DFT results

Within DFT-PBEsol, MnPd6Sb (P4/mmm, no. 123) is found to have a density of states within about 0.4 eV of the Fermi level of 0.666 states/eV per atom, a spin polarisation near the Fermi level of 12.30 % and a largest spin moment on one atom of 3.867 μB. Ni4O5Zn(100) surface (C2/m, no. 12) (4.3 Å slab) was studied in DFT-r2SCAN (remark: not the ground state; doubtful: the cells may be in different spin or electronic states, so their differences needn't come from the stated change), where its density of states within about 0.2 eV of the Fermi level equals 0.332 states/eV per atom. Cu5Mo (R32, no. 155) was studied in DFT-PBEsol, where its calculated band gap equals 0.00 eV. Within DFT-r2SCAN, C4TaW2Zr (P21/m, no. 11) is found to have a density of states within about 0.4 eV of the Fermi level of 0.236 states/eV per atom. Si-site Pd in Si2Ta (P3212, no. 153) (substituted fraction x = 1/18) was studied in DFT-r2SCAN, where its substitution energy equals 0.87 eV. Ti substituting for Ta (site 1 of 2) in 1T'-TaTe2 (C2/m) (1 in 9) was studied in rVV10, where its substitution energy equals -0.82 eV. The (110) surface of rutile MoO2 (P42/mnm) (10.4 Å film) was studied in SCAN+rVV10, where its work function equals 5.43 eV. Experimentally, MoO2 (monoclinic distorted rutile, P21/c) has a work function of 5.15 eV (VLEED). AlRu4Ta2Ti(110) surface (P4/mmm, no. 123) (6.6 Å slab) was studied in r2SCAN+SOC, where its density of states within about 0.2 eV of the Fermi level equals 0.661 states/eV per atom. AgNi4S8 (F-43m, no. 216) was studied in MS-B86bl (remark: doubtful: it includes the strain energy of another functional's geometry), where its formation energy equals -0.13 eV per atom. PdPt2Se3Te3 (P31m, no. 157) was studied in PET-OMat-S (machine-learned potential) (remark: doubtful: it includes the strain energy of another functional's geometry), where its formation energy equals -0.37 eV per atom. Within DFT-PBEsol, O-site N in Al2CuO4 spinel (substituted fraction x = 1/16) is found to have a lattice constant a of 8.089 Å, a mean distance from the doped site to its 4 nearest neighbours of 1.927 Å and a change in volume per atom of 0.368 %. InSbSn (R3m, no. 160) was studied in DFT-r2SCAN, where its lattice constant a equals 4.286 Å and its lattice constant c equals 33.75 Å. Within DFT-PBEsol, Pd3Sn(100) surface (I4/mmm, no. 139) (4.1 Å slab) is found to have a work function of 4.84 eV. Ga3NPSb (Cm) was studied in MACE-MPA-0 (machine-learned potential), where its elastic Debye temperature equals 291.6 K. Within SCAN, Cd-site Cu (site 1 of 3) in ordered Mg0.125Cd0.875O (P3m1, no. 156) (x_Cu = 14.3%) is found to have a net spin moment of the cell of 1.025 μB and a largest spin moment on one atom of 0.717 μB. Within DFT-PBEsol, Co substituting for Cr in CrPt5P (P4/mmm) (1 in 4) is found to have a density of states within about 0.4 eV of the Fermi level of 0.776 states/eV per atom, a spin polarisation near the Fermi level of 34.58 %, a net spin moment of the cell of 12.13 μB and a largest spin moment on one atom of 2.993 μB.